NaCaLaBr<sub>6</sub> (No. 143) was studied in HSE06 hybrid DFT (remark: without LO-TO splitting), where its highest phonon wavenumber at q = 0 (without LO–TO splitting) equals 146 1/cm.
Ga3Al2PSb4 (R3m) was studied in DFT (PBEsol) (remark: without LO-TO splitting), where its highest phonon wavenumber at q = 0 (without LO–TO splitting) equals 340 1/cm.
Within DFT (PBEsol), ZrTi2Pd3Si3 (P3m1) (remark: without LO-TO splitting) is found to have a highest phonon wavenumber at q = 0 (without LO–TO splitting) of 319 1/cm.
Mg2Si (Fm-3m) (-1.2% uniaxial strain along [001]) was studied in r2SCAN meta-GGA (remark: without LO-TO splitting), where its highest phonon wavenumber at q = 0 (without LO–TO splitting) equals 291 1/cm. Measurements on unstrained Mg2Si (Fm-3m) find a highest zone-centre phonon of 267 cm⁻¹ (at 300 K).
Mg<sub>3</sub>SnS<sub>4</sub> (No. 123) (+5.4% shear strain between [100] and [001]) was studied in HSE06 hybrid DFT (remark: without LO-TO splitting), where its highest phonon wavenumber at q = 0 (without LO–TO splitting) equals 319 1/cm.
AuSnSb<sub>2</sub> (No. 65) (at 2 GPa) was studied in HSE06 hybrid DFT (remark: without LO-TO splitting), where its highest phonon wavenumber at q = 0 (without LO–TO splitting) equals 142 1/cm.
Within r2SCAN meta-GGA, NbRhSn half-Heusler (remark: without LO-TO splitting) is found to have a highest phonon wavenumber at q = 0 (without LO–TO splitting) of 222 1/cm.
Hf<sub>2</sub>TaC<sub>2</sub>N (No. 107) was studied in PET-OMAD-S (machine-learned potential) (remark: without LO-TO splitting), where its highest phonon wavenumber at q = 0 (without LO–TO splitting) equals 654 1/cm.
Within r2SCAN meta-GGA, Ba2SrAs2 (P-3m1) (remark: without LO-TO splitting) is found to have a highest phonon wavenumber at q = 0 (without LO–TO splitting) of 144 1/cm.
YGaOSe<sub>2</sub> (No. 129) (on the lattice of YInOSe2) was studied in MACE-MPA-0 (machine-learned potential) (remark: without LO-TO splitting), where its highest phonon wavenumber at q = 0 (without LO–TO splitting) equals 452 1/cm.
ScCoH<sub>6</sub> (No. 166) was studied in r2SCAN meta-GGA (remark: without LO-TO splitting), where its highest phonon wavenumber at q = 0 (without LO–TO splitting) equals 2081 1/cm.
Li2HgSiSe2Te2 (Fmm2) was studied in r2SCAN meta-GGA (remark: without LO-TO splitting), where its highest phonon wavenumber at q = 0 (without LO–TO splitting) equals 403 1/cm.